Formula  Space group  Functional  Remark  Result  experiment
hafnium titanate  P-4m2  DFT-PBEsol  -  E_f -3.3 eV atom⁻¹  HfTiO4 (orthorhombic alpha-PbO2 type, disordered, Pbcn): formation enthalpy -2034 kJ/mol (powder, 298 K, oxide-melt solution calorimetry with tabulated oxide enthalpies)
Y2AuO4  I4/mmm  WC  doubtful  average DOS within approximately ±0.2 eV of the Fermi level 0.060 states/eV per atom  -